Calculated properties

Calculations on a (110)-oriented Sc2CoGa surface (Fm-3m, #225) (slab thickness = 4.5 Å) with SOGGA (remark: not the ground state) yield a calculated band gap of 0.00 eV.
Calculations on YAu6Al (C2/m, #12) with SG4 (remark: doubtful: it includes the strain energy of another functional's geometry) yield an energy of formation of -0.46 eV/atom.
With PBEsol+DMFT, we obtain for a manganese-for-cobalt substitution in B2 CoSi (1 in every 16 substituted) a largest lasting moment of a d shell in the paramagnet of 0.376 μB and a largest instantaneous moment of a d shell of 1.760 μB.
With HSE12, we obtain for AgAuAl2STe3 (P1, #1) (remark: doubtful: it includes the strain energy of another functional's geometry) an energy of mixing from Ag2Al2STe3 and Au2Al2STe3 in the P1 structure of 4.852 meV/atom.
Calculations on SnSiGe2C (Cm, #8) with r²SCAN yield a density of 5.222 g/cm³, a mean distance to the nearest neighbour of 2.205 Å, a lattice constant a of 12.46 Å, a lattice constant b of 3.760 Å, a lattice constant c of 9.430 Å and a β of the conventional cell of 118.9 °.
With PBEsol, we obtain for a (100)-oriented ordered HfTa0.5Nb0.5Ge surface (Immm, #71) (slab thickness = 7.6 Å) a work function of 4.17 eV.
With r²SCAN, we obtain for SrAg2GeSi (I4mm, #107) a volume of 20.8 Å³/atom.
With r²SCAN, we obtain for a germanium-for-gallium substitution in Ir2ZnGa (Fm-3m, #225) (1 in every 8 substituted) a substitution energy of 0.38 eV.
With PBEsol, we obtain for LaRu2AlO6 (Pmn21, #31) (remark: without LO-TO splitting) a top optical phonon of 704 cm-1.
With r²SCAN, we obtain for a (100) film of Pt5Ag6 (about 9 Å thick ({211} on the underlying cubic axes), with Au for the outermost Pt) a calculated band gap of 0.00 eV.
Calculations on a tin-for-calcium substitution (site 2 of 2) in Ca3V2O8 (C2/m, #12) (1 in every 12 substituted) with DSH yield a calculated widest gap near the Fermi level of 5.551 eV and a calculated gap between filled and empty levels of 5.551 eV. When undoped Ca3V2O8 (R3c) is measured, the band gap is 3.55 eV (powder, UV-vis diffuse reflectance).
Calculations on a (001)-oriented IrAsTe surface (P213, #198) (slab thickness = 6.2 Å) with r2SCAN+rVV10 yield an ionization energy of 5.08 eV.
With HSE06, we obtain for a nitrogen-for-oxygen substitution (next to 2 Ir) in Y2Ir2O7 (Fd-3m, #227) (1 in every 28 substituted) a density of states within about 0.4 eV of the Fermi level of 0.161 states/eV per atom.
With HSE06, we obtain for a neutral tellurium vacancy (site 1 of 4) in ordered W0.25Mo0.75STe (Cm, #8) (24-site supercell, all Δμ = 0 relative to the elemental phases) (remark: doubtful: it includes the strain energy of another functional's geometry) a defect formation energy of 2.39 eV.
With BEEF-vdW, we obtain for the (010) surface of Ba2BiSbO6 (C2/m) (6.0 Å film) an electron affinity of 3.12 eV.
Calculations on a (100)-oriented ordered Cd0.4Zn0.6S0.2Se0.8 surface (C2, #5) (slab thickness = 18.2 Å) with HSE06 yield an ionization energy of 6.06 eV.